DFT results

Formula	Space group	Case	Theory	Remark	Result	observed
YAu4Sn	P6/mmm, hexagonal	-	TASK	-	DOS near E_F (about ±0.2 eV) 0.381 states/eV per atom	-
HfZrMoAu	P4mm, tetragonal	keeping the HfZrMoRh lattice	WC	-	DOS near E_F (about ±0.2 eV) 0.758 states/eV per atom; ⟨v_F⟩ 4.278 10⁵ m/s	-
LuNiSiN	P4/nmm	-	DFT-LDA	-	DOS near E_F (about ±0.2 eV) 0.290 states/eV per atom	-
Zr2TiSe3Te3	P3m1, trigonal	-	rVV10	-	DOS near E_F (about ±0.2 eV) 0.328 states/eV per atom; shear modulus (VRH average) 20.10 GPa; aggregate Young's modulus Y (VRH) 49.88 GPa; C11 83.90 GPa; C12 19.76 GPa; C13 13.91 GPa	-
Ta3W	Fm-3m, cubic	keeping the V3W lattice	SOGGA	-	DOS near E_F (about ±0.2 eV) 0.736 states/eV per atom; ⟨v_F⟩ 8.254 10⁵ m/s	-
NiPSe	P3m1, trigonal	keeping the NiPTe lattice	BEEF-vdW	-	DOS near E_F (about ±0.2 eV) 0.367 states/eV per atom; ⟨v_F⟩ 5.470 10⁵ m/s	-
Nb6Cr	C2/m, monoclinic	+0.5% uniaxial deformation along [100]	r2SCAN+rVV10	-	DOS near E_F (about ±0.2 eV) 1.211 states/eV per atom; strain energy E_s 0.110 meV per atom; applied uniaxial stress (σ > 0 for tension) 0.335 GPa	-
ZrPdAg	I4mm, tetragonal	-	r2SCAN+SOC	-	DOS near E_F (about ±0.2 eV) 0.425 states/eV per atom; ⟨v_F⟩ 4.891 10⁵ m/s	-
A15 V3Ir	-	+3.6% biaxial strain parallel to (111), zero out-of-plane strain	r2SCAN meta-GGA	-	DOS near E_F (about ±0.2 eV) 0.549 states/eV per atom; strain energy E_s 58.10 meV per atom; average in-plane stress (tensile positive) 17.67 GPa	-
Hf2PdSi2	Immm, orthorhombic	at 4.5 GPa	HSE06 hybrid DFT	-	DOS near E_F (about ±0.2 eV) 0.391 states/eV per atom	-
B19 WIr	Pmma	+0.75% biaxial strain in the (100) plane	SCAN	-	DOS near E_F (about ±0.2 eV) 0.577 states/eV per atom; ⟨v_F⟩ 5.993 10⁵ m/s; strain energy E_s 3.605 meV per atom; average in-plane stress (tensile positive) 5.588 GPa	-
MoIr	Cmmm, orthorhombic	-	HSE06 hybrid DFT	-	DOS near E_F (about ±0.2 eV) 0.649 states/eV per atom; ⟨v_F⟩ 4.454 10⁵ m/s	-
Rh	P63/mmc	+2% biaxial strain in the (0001) plane, other dimensions held	DFT (PBEsol)	-	DOS near E_F (about ±0.2 eV) 1.568 states/eV per atom; ⟨v_F⟩ 3.909 10⁵ m/s; directionally averaged bare plasma frequency 7.832 eV; Drude ħω_p (ab-plane component) 7.784 eV; Drude ħω_p (c-axis component) 7.926 eV; orientation-averaged ρλ product 4.083 10⁻¹⁶ Ω m²	Rh (Fm-3m): product of resistivity and mean free path 4.5 10⁻¹⁶ Ω m² (film, by Fuchs' model, Fuchs-Sondheimer fit of resistivity against thickness); unstrained Rh (Fm-3m): plasma energy 4.16 eV (from infrared Drude fit, optical)
ZrWV4	F-43m, cubic	-	LDA+SOC	-	DOS near E_F (about ±0.2 eV) 1.425 states/eV per atom	-
Cu3Zn2Al	Cmmm, orthorhombic	keeping the Au3Zn2Al lattice	HSE06 hybrid DFT	-	DOS near E_F (about ±0.2 eV) 0.181 states/eV per atom	-
TaCuSn	P6_3/mmc, hexagonal	-	HISS	-	DOS near E_F (about ±0.2 eV) 0.558 states/eV per atom	-
MoPd3	R-3m	+2.25% shear strain between [1-100] and [11-20]	r2SCAN meta-GGA	-	DOS near E_F (about ±0.2 eV) 0.964 states/eV per atom; ⟨v_F⟩ 4.132 10⁵ m/s; strain energy E_s 1.191 meV per atom; shear stress 0.868 GPa	-
HfZr2RuN4	P-6m2	on the lattice of HfZr2TiN4	r2SCAN+SOC	-	DOS near E_F (about ±0.2 eV) 0.459 states/eV per atom	-
LuScZnIn	I4/mmm	-	r2SCAN+SOC	-	DOS near E_F (about ±0.2 eV) 0.621 states/eV per atom	-
B3GaAs4	P3m1, trigonal	keeping the B3GaP4 lattice	HSE06 hybrid DFT	-	DOS near E_F (about ±0.2 eV) 0.073 states/eV per atom	-
Gd3GaO	Pm-3m	-	HSE12s	not the ground state	DOS near E_F (about ±0.2 eV) 0.477 states/eV per atom; spin polarisation in the vicinity of the Fermi level 42.54 %; shear modulus (VRH average) 27.84 GPa; aggregate Young's modulus Y (VRH) 74.87 GPa; C11 124.2 GPa; C12 58.28 GPa	-
antiperovskite Mn3CuN	Pm-3m, cubic	-	r2SCAN meta-GGA	not the ground state	DOS near E_F (about ±0.2 eV) 0.279 states/eV per atom; spin polarisation in the vicinity of the Fermi level -7.42 %; largest atomic spin magnetic moment 3.352 Bohr magnetons	Mn3CuN (tetragonal, P4/mmm): ordered moment 2.85 μB (for Mn, Mn I and II sites, approximate)
Pt2SSe3	Cm, monoclinic	at 4 GPa	MS-PBEl	-	DOS near E_F (about ±0.2 eV) 0.177 states/eV per atom	-
Zr4InGa	C2/m	-	r2SCAN+SOC	-	DOS near E_F (about ±0.2 eV) 0.644 states/eV per atom	-
Nb2Pd	I4/mcm	-	DFT (PBEsol)	doubtful: the average over energy may be far from the value at the Fermi level itself, and can even change the other way	DOS near E_F (about ±0.2 eV) 1.115 states/eV per atom	-
GeZr3C3Sn	Amm2, orthorhombic	-	OFR2	-	DOS near E_F (about ±0.2 eV) 0.351 states/eV per atom	-
Ra2YMoO6	Fm-3m, cubic	-	DFT-LDA	-	DOS near E_F (about ±0.2 eV) 0.357 states/eV per atom	-
Sc3GeTe2	Immm, orthorhombic	keeping the Sc3SiTe2 lattice	SCAN	-	DOS near E_F (about ±0.2 eV) 0.393 states/eV per atom	-
VMn2	I4/mmm, tetragonal	-	vdW-DF-cx	-	DOS near E_F (about ±0.2 eV) 1.142 states/eV per atom; ⟨v_F⟩ 3.141 10⁵ m/s	-
Hf2S	P6_3/mmc, hexagonal	(10-10)-plane biaxial strain: -1.2%	DFT-LDA	doubtful	DOS near E_F (about ±0.2 eV) 0.408 states/eV per atom	-
SrMo2Si2C	P4/mmm	-	BLYP	-	DOS near E_F (about ±0.2 eV) 0.526 states/eV per atom	-
Ta2Au3	P4/nmm	-	BEEF-vdW	-	DOS near E_F (about ±0.2 eV) 0.704 states/eV per atom	-